First-principles data

Formula  Space group  Case  Method  Result  experiment
Ga$_2$MgTe$_4$  I$\bar{4}$  -  HSEsol  calculated band gap 2.13 eV  -
Pb$_5$O$_4$S  Pmmn  -  r2SCAN+rVV10  share of O p in the valence edge 38 %  -
AuPtSe$_3$  C2/m  -  r2SCAN+rVV10  net magnetic moment 0.00 μB per atom  -
Co$_2$FeMnP$_4$  Pmc2$_1$  -  DFT-r2SCAN  volume 11.4 Å³ per atom  -
Cd$_2$SrP$_2$  P$\bar{3}$m1  -  HSEsol  calculated band gap 1.51 eV  band gap 1.29 eV (a direct gap, at 298 K, by photoluminescence, on a powder)
cobalt hydroxyarsenate (Co$_2$(AsO$_4$)(OH))  Pnnm  -  r2SCAN+U  largest altermagnetic splitting 0.07 eV; mean altermagnetic splitting 0.008 eV; lead of the best altermagnetic order over the best other 1.4 meV per magnetic atom  -
Hf9Re4Si  P63/mmc  -  DFT-r2SCAN  net magnetic moment 0.00 μB per atom  -
GaMnCoO$_4$  Imma  -  r2SCAN+U+rVV10  volume 10.5 Å³ per atom  -
Li2GaAlS4  I-4  -  HSEsol  net magnetic moment 0.00 μB per atom  -
NaFe3O5  C2/m  -  r2SCAN+rVV10  net magnetic moment 0.00 μB per atom  -
rutile lead(IV) oxide  -  -  DFT-PBE  net magnetic moment 0.00 μB per atom  -
AlSi$_4$C$_4$N  P3m1  -  HSEsol  calculated least direct gap 3.78 eV; density 3.28 g/cm³; energy above competing phases 25 meV/atom  -
sodium manganese trifluoride (NaMnF$_3$)  Fddd  gap: HSE06, wavelength: 589, thickness: 500  r2SCAN+U  calculated Kane energy of the transition across the least direct gap 0.00 eV  -
CdCsSb  P6$_3$/mmc  -  DFT-r2SCAN  net magnetic moment 0.00 μB per atom  -
IrSiTe$_3$  R$\bar{3}$  -  vdW-DF3-opt2  formation energy -0.15 eV per atom  -
lithium yttrium iodide (Li$_3$YI$_6$)  C2  -  DFT-r2SCAN  calculated least direct gap 3.62 eV  -